First-principles data

formula  space group  system  functional  remark  result  experiment
Cu3PSe3S  Cm  -  DFT-r2SCAN  signs depend on the cell's orientation  piezoelectric constant d11 -1.4 pC/N; piezoelectric constant d12 -0.3 pC/N; piezoelectric constant d13 1.3 pC/N; piezoelectric constant d15 -0.5 pC/N; piezoelectric constant d24 2.7 pC/N; piezoelectric constant d26 1.1 pC/N  -
Be2SnGeAs4  I-4  electrons  HSE06 + spin-orbit coupling  -  peak thermoelectric power factor per relaxation time at 300 K 10 ×10¹⁰ W/(m K² s); peak thermoelectric power factor per relaxation time at 600 K 41 ×10¹⁰ W/(m K² s); peak thermoelectric power factor per relaxation time at 900 K 85 ×10¹⁰ W/(m K² s)  -
Ga2SiSe  I-42d  at 300 K  DFT-r2SCAN  -  lattice component of thermal conductivity (κl) 11 W m-1 K-1; lattice contribution to thermal conductivity in the isotopically pure limit 12 W m-1 K-1; κL at 100 nm grain size 5.6 W m-1 K-1; thermal diffusivity α (lattice only) 7.0 mm²/s; CV 1.63 MJ/(m³ K); heat-capacity-weighted anharmonic linewidth-to-frequency ratio in percent 0.82  -
orthorhombic FeAlO₃  Pna2₁, no. 33  -  r2SCAN+U  -  cv at 298 K 0.665 J/(g K)  -
CaNb2O6  C2/m  -  DFT-r2SCAN  without LO-TO splitting  highest phonon wavenumber at q = 0 (without LO–TO splitting) 862 cm-1  CaNb2O6 (Pbcn): highest zone-centre phonon 904 cm⁻¹ (powder, FT-Raman at room temperature)
monoclinic Fe₃Ga₄  C2/m, no. 12  -  DFT-r2SCAN  -  average on-site IFC (Fe) 153 N/m; average on-site IFC (Ga) 114 N/m  -
rhombohedral YBiNi₂O₆  R3, no. 146  at 300 K  r2SCAN+U  -  phonon frequency at which cumulative κ_lat reaches 50% of the total 56 cm-1; phonon frequency at which cumulative κ_lat reaches 90% of the total 110 cm-1  -
orthorhombic CuGa₂O(SeO₃)₃  Pmna, no. 53  -  r2SCAN and HSE06  has imaginary modes  ε(0) 10  -